DFT results

We ran MACE-MPA-0 (machine-learned potential) on ZnSrC₂O₆ (R3̄) and found that its lowest zone-center optical phonon frequency (negative if imaginary) is 88.09 cm⁻¹.

We ran HSE on Ca2Au2PSb (P3m1) (at 1 GPa) and found that its lowest zone-center optical phonon frequency (negative if imaginary) is 49.68 cm⁻¹.

We ran HSE on epsilon-dititanium nitride (P4₂/mnm) and found that its lowest zone-center optical phonon frequency (negative if imaginary) is 72.26 cm⁻¹.

In the lab, unstrained SnSe2 (P-3m1) shows a thermal conductivity of 0.9 W/(m K) (single crystal, along c, 300 K, laser flash) and a thermal conductivity of 6.9 W/(m K) (single crystal, in the basal plane, 300 K, laser flash). We ran rev-vdW-DF2 on 1T-stannic selenide (-1.5% biaxial strain in the (0001) plane) and found that its lowest zone-center optical phonon frequency (negative if imaginary) is 118.1 cm⁻¹, its orientation-averaged phonon thermal conductivity at 300 K is 5.880 W/mK, its κ_L (⊥ c, 300 K) is 8.378 W/mK, its c-axis κ_lat at 300 K is 0.885 W/mK and its average lattice thermal conductivity of the isotopically pure crystal at 300 K is 5.987 W/mK.